Computed values

Sc5AlIn2N8 [P2], -1.5% biaxial strain in the (001) plane by PBEsol → lattice constant a 5.408 Å, lattice constant b 6.210 Å, lattice constant c 5.520 Å, density 5.623 g/cm³, mean distance to the nearest neighbour 2.160 Å, shortest distance from In to its first shell of neighbours 2.250 Å
hexagonal Mo₃InSe₃ [No. 176], +3% uniaxial strain along [11-20], other dimensions held by LDA → energy relative to the unstrained cell 2.611 meV/atom, uniaxial stress, positive in tension 1.294 GPa
orthorhombic MnFeNi₂ [No. 47], -3.6% uniaxial strain along [001] by PET-OMat-S (machine-learned potential) → volume 11 Å³ per atom
cubic Co₂FeMg [No. 225] by SevenNet-0 (machine-learned potential) → volume 12 Å³ per atom
SnO2 [C2] by PBE → formation energy -1.3 eV per atom; vs experiment: SnO2 (tetragonal, P42/mnm): formation enthalpy -577.6 kJ/mol (298.15 K)
triclinic ScInAl₂N₄ [No. 1], P1 order with 67% unlike pairs by HSE06 → theoretical band gap 3.4 eV
cubic LaAlO₃ [No. 221] by GW (G₀W₀@PBE) → theoretical band gap 4.8 eV; vs experiment: LaAlO3 (amorphous): band gap 5.6 eV
rhombohedral CoAg₃ [No. 166] by AM05 → magnetic moment 0.4 μB per atom
NaNO2 [Imm2], -0.8% uniaxial strain along [001] by PBEsol → lowest optical phonon at the zone centre (negative if imaginary) 129.2 cm⁻¹, mean electronic relative permittivity 2.285, long-wavelength refractive index (mean over directions) 1.512; vs experiment: unstrained NaNO2 (Imm2): refractive index 1.3455 (single crystal, along a, minimum deviation)
hexagonal Ga₂AlN₃ [No. 186] by r2SCAN → volume 11 Å³ per atom
T2-Mo₅B₂Si, +1.2% biaxial strain in the (001) plane by r²SCAN+SOC → theoretical band gap 0.0 eV; vs experiment: unstrained Mo5B2Si (Mo5B2Si type (T2 phase), I4/mcm): band gap 0 eV (a metal, no gap)
orthorhombic InAlAsN [No. 25] by SCAN → density of states within about 0.2 eV of the Fermi level 0.259 states/eV per atom, mean Fermi velocity 7.550 10⁵ m/s
rhombohedral LiNbS₃ [No. 161], -4.5% biaxial strain in the (0001) plane, other dimensions held by r²SCAN+D3(BJ)-ATM → hole mass (harmonic mean over directions) 0.563 m_e, energy relative to the unstrained cell 33.57 meV/atom, mean in-plane stress, positive in tension -6.933 GPa
tetragonal TiTaC₂ [No. 123] by r2SCAN → formation energy -1.0 eV per atom
trigonal GeIn₃SbSe₇ [No. 156], -0.75% biaxial strain in the (0001) plane by PBE0 → theoretical band gap 1.1 eV
InGa3Al2P6 [P3m1] by TPSS → volume 22 Å³ per atom
orthorhombic MgInAlO₄ [No. 74], -0.75% biaxial strain in the (001) plane by r2SCAN → hole mass (harmonic mean over directions) 1.452 m_e, energy relative to the unstrained cell 0.943 meV/atom, mean in-plane stress, positive in tension -1.671 GPa
1T-TaS₂ [No. 164] by PBE+D3(BJ) → volume 18 Å³ per atom; vs experiment: TaS2 (Fmm2): volume 35.06 Å³/atom (diffraction)
SnIn₂Te₄, sheet by PBE (remark: without LO-TO splitting) → highest zone-center phonon 150 cm⁻¹
Ba3AsPO8 [R3m], +3% uniaxial strain along [0001] by r2SCAN → mean transverse strain -0.774 %
trigonal Ce₂HfO₆ [No. 164] by PBEsol → density 8.364 g/cm³, mean distance to the nearest neighbour 2.229 Å, lattice constant a 3.747 Å, lattice constant c 9.058 Å, mean distance from the Hf site to its 2 nearest neighbours 2.113 Å
trigonal BAl₂N₃ [No. 156] by r2SCAN → theoretical band gap 3.6 eV
orthorhombic HfSnO₄ [No. 65], -1% uniaxial strain along [010] by rSCAN → electron effective mass 0.36 electron masses
Se [Pm-3m] by PET-MAD-S 1.6 (machine-learned potential) → volume 22 Å³ per atom; vs experiment: Se (P21/c): volume 29.81 Å³/atom (299 K, diffraction)